Computed values

| Crystal | Symmetry | Method | Cell volume per atom [A^3/atom] | experiment |
|---|---|---|---|---|
| Mg3ZnGa3Ge2 | P-62m | r2SCAN | 18.1 | - |
| Sc3Pd3Al2 | P6_3/mcm | r2SCAN | 17.6 | - |
| YMnCo | Imma | r2SCAN | 17.1 | - |
| Y4Ni2InSi4 | C2/m | r2SCAN | 19.1 | - |
| NiPt2Sn4 | C2/m | r2SCAN | 20.6 | - |
| C12H13NO3 | P21 | r2SCAN+rVV10 | 8.8 | - |
| Co7Ga3 | C2/m | r2SCAN | 11.6 | - |
| Tl4IBr3 | Cmmm | r2SCAN+rVV10 | 37.5 | - |
| Ra2YUO6 | I4/m | r2SCAN+U | 17.1 | - |
| C4H14N2O11S2U | C2/c | r2SCAN+rVV10 | 9.2 | volume = 9.39 Å³/atom (150 K, diffraction) |
| Y6Fe2Pd | Immm | r2SCAN | 25.0 | - |
| V(CO3)2 | I-42d | r2SCAN+U | 11.9 | - |
| Nb3Mn8Fe | P3m1 | r2SCAN | 14.0 | - |
| rock-salt CsF | Fm-3m | r2SCAN | 27.2 | volume = 27.11 Å³/atom (diffraction) |
| BaMg4Ag2Au | R-3m | r2SCAN | 24.5 | - |
| Sn5GeSb4 | I4/mmm | r2SCAN+rVV10 | 27.5 | - |